How well do first-principles methods describe Na2AuSn3 (P63/mmc)?

### Lattice constant a
| source | value | notes |
|---|---|---|
| DFT (r2SCAN) | 9.681 Å | calculated |
| experiment | 9.585 Å | single crystal, single-crystal X-ray diffraction |

### Lattice constant c
| source | value | notes |
|---|---|---|
| DFT (r2SCAN) | 7.549 Å | calculated |
| experiment | 7.516 Å | single crystal, single-crystal X-ray diffraction |